[rVV10] YTeI (Pmmn, orthorhombic): modulus of rigidity (Hill average) = 13.67 GPa, modulus of elasticity (Hill average) = 34.32 GPa, Poisson's ratio from the Hill-averaged bulk and shear moduli = 0.256
[LDA] Cd2MgS2Te (P3m1, trigonal): modulus of rigidity (Hill average) = 15.68 GPa, modulus of elasticity (Hill average) = 42.97 GPa, elastic tensor component C11 = 82.44 GPa, elastic tensor component C12 = 45.26 GPa, elastic tensor component C13 = 38.76 GPa, elastic tensor component C33 = 87.20 GPa
[SevenNet-l3i5 (machine-learned potential)] Ni2TaMg (P4/mmm, tetragonal): modulus of rigidity (Hill average) = 34.59 GPa, modulus of elasticity (Hill average) = 93.20 GPa, elastic tensor component C11 = 133.1 GPa, elastic tensor component C12 = 108.4 GPa, elastic tensor component C13 = 66.86 GPa, elastic tensor component C33 = 166.0 GPa
[r2SCAN+rVV10] Ru4S3OCl4 (P3m1) (remark: doubtful): modulus of rigidity (Hill average) = 20.57 GPa, modulus of elasticity (Hill average) = 53.56 GPa, elastic tensor component C11 = 139.9 GPa, elastic tensor component C12 = 66.43 GPa, elastic tensor component C13 = 16.67 GPa, elastic tensor component C33 = 36.52 GPa
[PET-OMat-S (machine-learned potential)] Al3GaCo4 (Pmmm, orthorhombic): modulus of rigidity (Hill average) = 89.36 GPa, modulus of elasticity (Hill average) = 229.0 GPa, Poisson's ratio from the Hill-averaged bulk and shear moduli = 0.281, isotropic aggregate VP = 6.540 km s⁻¹, transverse wave speed cT in a polycrystalline solid = 3.607 km s⁻¹, θD from the mean sound velocity = 527.5 K
[PET-OMAD-S (machine-learned potential)] Os (P63/mmc, hexagonal): modulus of rigidity (Hill average) = 238.3 GPa, modulus of elasticity (Hill average) = 592.3 GPa, elastic tensor component C11 = 709.8 GPa, elastic tensor component C12 = 232.8 GPa, elastic tensor component C13 = 191.1 GPa, elastic tensor component C33 = 808.1 GPa; vs measured: shear modulus 275.2 GPa (single crystal, Hill average of measured single-crystal constants), Young's modulus 620 GPa (hexagonal, 298 K), C11 749.5 GPa (single crystal, 300 K), C12 229.9 GPa (single crystal, 300 K), C13 217.8 GPa (single crystal, 300 K), C33 819.9 GPa (single crystal, 300 K)
[SevenNet-0+D3(BJ) (machine-learned potential)] Hf2PbSrO6 (Imm2, orthorhombic): modulus of rigidity (Hill average) = 78.55 GPa, modulus of elasticity (Hill average) = 203.8 GPa, Poisson's ratio from the Hill-averaged bulk and shear moduli = 0.297, isotropic aggregate VP = 5.497 km s⁻¹, transverse wave speed cT in a polycrystalline solid = 2.954 km s⁻¹, θD from the mean sound velocity = 409.4 K
[SevenNet-0 (machine-learned potential)] Ni2ScGe2 (I4/mmm, tetragonal): modulus of rigidity (Hill average) = 21.95 GPa, modulus of elasticity (Hill average) = 62.28 GPa, elastic tensor component C11 = 142.4 GPa, elastic tensor component C12 = 108.0 GPa, elastic tensor component C13 = 126.4 GPa, elastic tensor component C33 = 173.9 GPa
[PET-MAD-S 1.6 (machine-learned potential)] Cu2SrP4 (I4/mmm, tetragonal): modulus of rigidity (Hill average) = 40.16 GPa, modulus of elasticity (Hill average) = 103.6 GPa, elastic tensor component C11 = 145.8 GPa, elastic tensor component C12 = 51.92 GPa, elastic tensor component C13 = 56.39 GPa, elastic tensor component C33 = 120.3 GPa
[PBEsol] Mg2Sr2SiGe (Pmc21, orthorhombic): modulus of rigidity (Hill average) = 34.63 GPa, modulus of elasticity (Hill average) = 82.80 GPa, frequency of the highest optical mode at Γ in the computed cell = 266.3 1/cm, energy relative to the composition-weighted average of SrMgSi and SrMgGe in their Pnma forms = 0.094 meV per atom, Poisson's ratio from the Hill-averaged bulk and shear moduli = 0.196, isotropic aggregate VP = 5.034 km s⁻¹
[PBEsol] LiRbI2 (Cmcm, orthorhombic): modulus of rigidity (Hill average) = 3.51 GPa, modulus of elasticity (Hill average) = 9.64 GPa, Poisson's ratio from the Hill-averaged bulk and shear moduli = 0.374, isotropic aggregate VP = 2.159 km s⁻¹, transverse wave speed cT in a polycrystalline solid = 0.969 km s⁻¹
[PBEsol] Ga3AlN3P (R3m): modulus of rigidity (Hill average) = 81.75 GPa, modulus of elasticity (Hill average) = 207.3 GPa, elastic tensor component C11 = 280.0 GPa, elastic tensor component C12 = 96.06 GPa, elastic tensor component C13 = 73.52 GPa
[SevenNet-l3i5 (machine-learned potential)] Bi2RuLiO6 (R3, rhombohedral) (remark: not the ground state): modulus of rigidity (Hill average) = 30.40 GPa, modulus of elasticity (Hill average) = 75.61 GPa, elastic tensor component C11 = 122.1 GPa, elastic tensor component C12 = 58.74 GPa, elastic tensor component C13 = 15.46 GPa, elastic tensor component C33 = 62.47 GPa
[PET-OMat-S (machine-learned potential)] Ca3SrS4 (P4/mmm, tetragonal): modulus of rigidity (Hill average) = 36.85 GPa, modulus of elasticity (Hill average) = 90.28 GPa, elastic tensor component C11 = 101.4 GPa, elastic tensor component C12 = 39.54 GPa, elastic tensor component C13 = 22.92 GPa, elastic tensor component C33 = 119.0 GPa
[MEAM (force field)] Mn5Ni (P-62m): modulus of rigidity (Hill average) = 44.87 GPa, modulus of elasticity (Hill average) = 121.7 GPa, elastic tensor component C11 = 205.6 GPa, elastic tensor component C12 = 114.4 GPa, elastic tensor component C13 = 101.6 GPa, elastic tensor component C33 = 219.8 GPa
[PBEsol] AlIrOsTi (F-43m, cubic): modulus of rigidity (Hill average) = 149.6 GPa, modulus of elasticity (Hill average) = 376.8 GPa, elastic tensor component C11 = 456.6 GPa, elastic tensor component C12 = 163.8 GPa, elastic tensor component C44 = 151.7 GPa, Poisson's ratio from the Hill-averaged bulk and shear moduli = 0.260
[rVV10] WMoF10 (P-1, triclinic): modulus of rigidity (Hill average) = 13.69 GPa, modulus of elasticity (Hill average) = 33.14 GPa, frequency of the highest optical mode at Γ in the computed cell = 688.7 1/cm, largest on-site spin moment = 0.812 μ_B, energy relative to the composition-weighted average of MoF5 and WF5 in their C2/c forms = -26.55 meV per atom, Poisson's ratio from the Hill-averaged bulk and shear moduli = 0.210
[MACE-MPA-0+D3(BJ) (machine-learned potential)] TaLa2NaS4O2 (P1, triclinic) (remark: doubtful): modulus of rigidity (Hill average) = 25.41 GPa, modulus of elasticity (Hill average) = 66.05 GPa, frequency of the highest optical mode at Γ in the computed cell = 624.1 1/cm, Poisson's ratio from the Hill-averaged bulk and shear moduli = 0.300, isotropic aggregate VP = 4.144 km s⁻¹, transverse wave speed cT in a polycrystalline solid = 2.216 km s⁻¹
[HSE06] SnMg3Te4 (P4/mmm, tetragonal): modulus of rigidity (Hill average) = 29.88 GPa, modulus of elasticity (Hill average) = 74.34 GPa, elastic tensor component C11 = 82.60 GPa, elastic tensor component C12 = 37.98 GPa, elastic tensor component C13 = 22.63 GPa, elastic tensor component C33 = 104.5 GPa
[PET-OMat-S (machine-learned potential)] GaMoTi2 (P4/mmm, tetragonal): modulus of rigidity (Hill average) = 57.76 GPa, modulus of elasticity (Hill average) = 151.6 GPa, elastic tensor component C11 = 220.2 GPa, elastic tensor component C12 = 113.1 GPa, elastic tensor component C13 = 91.05 GPa, elastic tensor component C33 = 191.3 GPa
[SevenNet-l3i5 (machine-learned potential)] Sn2GeSi9 (P3m1): modulus of rigidity (Hill average) = 31.95 GPa, modulus of elasticity (Hill average) = 83.08 GPa, elastic tensor component C11 = 116.5 GPa, elastic tensor component C12 = 49.35 GPa, elastic tensor component C13 = 42.37 GPa, elastic tensor component C33 = 121.9 GPa
[PET-MAD-S 1.6 (machine-learned potential)] BaGeTe2 (R-3m): modulus of rigidity (Hill average) = 22.40 GPa, modulus of elasticity (Hill average) = 56.98 GPa, elastic tensor component C11 = 66.29 GPa, elastic tensor component C12 = 20.31 GPa, elastic tensor component C13 = 34.12 GPa, elastic tensor component C33 = 67.58 GPa
[r2SCAN] PdSr2 (Fm-3m, cubic): modulus of rigidity (Hill average) = 11.16 GPa, modulus of elasticity (Hill average) = 29.73 GPa, elastic tensor component C11 = 72.86 GPa, elastic tensor component C12 = 7.74 GPa, elastic tensor component C44 = 4.37 GPa, Poisson's ratio from the Hill-averaged bulk and shear moduli = 0.332
[PET-MAD-S 1.6 (machine-learned potential)] CuPdPtHf (I-4m2, tetragonal): modulus of rigidity (Hill average) = 66.81 GPa, modulus of elasticity (Hill average) = 177.9 GPa, elastic tensor component C11 = 221.1 GPa, elastic tensor component C12 = 162.8 GPa, elastic tensor component C13 = 133.4 GPa, elastic tensor component C33 = 286.7 GPa
[PBEsol] Ga2InAg3O6 (C2/m, monoclinic): modulus of rigidity (Hill average) = 43.22 GPa, modulus of elasticity (Hill average) = 117.8 GPa, frequency of the highest optical mode at Γ in the computed cell = 637.1 1/cm, energy relative to the composition-weighted average of AgInO2 and AgGaO2 in their R-3m forms = 12.95 meV per atom, Poisson's ratio from the Hill-averaged bulk and shear moduli = 0.363, isotropic aggregate VP = 5.242 km s⁻¹
[PET-MAD-S 1.6 (machine-learned potential)] RuHfTi4 (P4/mmm, tetragonal): modulus of rigidity (Hill average) = 53.60 GPa, modulus of elasticity (Hill average) = 137.1 GPa, elastic tensor component C11 = 211.1 GPa, elastic tensor component C12 = 41.36 GPa, elastic tensor component C13 = 75.85 GPa, elastic tensor component C33 = 130.9 GPa
[PET-MAD-S 1.6 (machine-learned potential)] InMg2 (I4/mmm, tetragonal): modulus of rigidity (Hill average) = 18.56 GPa, modulus of elasticity (Hill average) = 48.73 GPa, elastic tensor component C11 = 73.97 GPa, elastic tensor component C12 = 24.43 GPa, elastic tensor component C13 = 32.26 GPa, elastic tensor component C33 = 64.76 GPa
[PBEsol] LuCsTeSe (R3m, rhombohedral): modulus of rigidity (Hill average) = 20.63 GPa, modulus of elasticity (Hill average) = 51.67 GPa, elastic tensor component C11 = 58.75 GPa, elastic tensor component C12 = 20.87 GPa, elastic tensor component C13 = 20.62 GPa
[BEEF-vdW] Al3InAs3Sb (P3m1, trigonal): modulus of rigidity (Hill average) = 31.26 GPa, modulus of elasticity (Hill average) = 78.81 GPa, elastic tensor component C11 = 99.86 GPa, elastic tensor component C12 = 36.05 GPa, elastic tensor component C13 = 25.53 GPa
[MACE-MPA-0 (machine-learned potential)] GaIn2N2As (P3m1, trigonal): modulus of rigidity (Hill average) = 33.76 GPa, modulus of elasticity (Hill average) = 89.69 GPa, elastic tensor component C11 = 147.9 GPa, elastic tensor component C12 = 63.87 GPa, elastic tensor component C13 = 55.24 GPa, elastic tensor component C33 = 140.7 GPa
[PET-OMAD-S (machine-learned potential)] AlTa (P-6m2, hexagonal): modulus of rigidity (Hill average) = 78.99 GPa, modulus of elasticity (Hill average) = 203.9 GPa, elastic tensor component C11 = 248.9 GPa, elastic tensor component C12 = 147.8 GPa, elastic tensor component C13 = 92.61 GPa, elastic tensor component C33 = 297.5 GPa
[Stillinger-Weber (force field)] Cd2Zn5Se7 (R3m): modulus of rigidity (Hill average) = 29.55 GPa, modulus of elasticity (Hill average) = 76.56 GPa, elastic tensor component C11 = 113.5 GPa, elastic tensor component C12 = 45.92 GPa, elastic tensor component C13 = 37.19 GPa, elastic tensor component C33 = 96.94 GPa